Computed values

HfGe (Fm-3m, #225) / DFT (PBE) / calculated VBM–CBM gap 0.00 eV [lab value: HfGe (Pnma): band gap 0 eV (metallic, no gap)]
K2PtCl6-type rubidium hexachlorotitanate / HSEsol / calculated VBM–CBM gap 3.52 eV
PbBi2O4 (Cmcm, #63) / HSE06 hybrid DFT / calculated VBM–CBM gap 2.04 eV
AgMgN (Fddd, #70) / DD-RSH-CAM with spin-orbit coupling / calculated VBM–CBM gap 0.91 eV
rubidium hydrogen sulfide (P4/nmm, #129), start: HSE06 / GW (G0W0@HSE06) / calculated VBM–CBM gap 5.85 eV
Sc5Ni2Te2 (Cmcm) / DFT (PBE) / calculated VBM–CBM gap 0.00 eV
Ta2Fe (Fddd, #70) / DFT (PBE) / calculated VBM–CBM gap 0.00 eV
rhombohedral LaOF (R-3m) / HSE06+D3 / calculated VBM–CBM gap 5.88 eV